DFT results

compound	symmetry	system	method	result	experiment
Zn2TiGeN4	I-4	-	r²SCAN	magnetic moment per atom 0.00 μB/atom	-
AlGe₂As(010) surface	#31	-	r²SCAN	VBM depth below vacuum 4.73 eV	-
MgHfN₂	#166	-	r²SCAN with the gap of HSE06, with independent particles	film extinction coefficient at 193 nm 0.81; thin-film refractive index (n) at λ = 193 nm 2.19	-
Ga₄Al₂P₄S₃(100) surface	#44	-	r²SCAN	E_surf 0.78 J/m²	-
SrB2O4	Pbcn	-	r²SCAN, of the electrons alone, at long wavelengths	birefringence magnitude 0.135; real part of the refractive index 1.633	refractive index = 1.66 (powder, at 589 nm, greatest principal value, grain immersion)
TlMn4O8	Cm	-	HSE06	calculated direct gap E_g^dir 2.00 eV	-
Sn3Ge	C2	-	r²SCAN	mass density 5.39 g cm⁻³; energy above the convex hull of competing phases 84 meV per atom	-
L10 NiPt	P4/mmm	(100) surface	r²SCAN	E_surf 2.22 J/m²	-